Q: What does SevenNet-0 (machine-learned potential) give for Ba$_{3}$AlO (space group Pm$\bar{3}$m)?
A: The bulk elastic modulus is 36 GPa.

Task: estimate the rev-vdW-DF2 result for Sr$_{2}$HfTe$_{4}$ (space group Pbam) (remark: doubtful: it includes the strain energy of another functional's geometry).
Answer: enthalpy of formation -1.35 eV atom⁻¹

Task: estimate the PBEsol result for PtAl5 (space group I4/mcm).
Answer: density of states within about 0.4 eV of the Fermi energy 0.252 states/eV per atom

Q: What does MACE-MPA-0+D3(BJ) (machine-learned potential) give for titanium nitride bromide (TiNBr) (space group R$\bar{3}$m) (-1% uniaxial strain along [11-20])?
A: The V/N is 16.8 A^3/atom.
Measurements on unstrained TiNBr (Pmmn) find a volume of 18.26 Å³/atom (diffraction).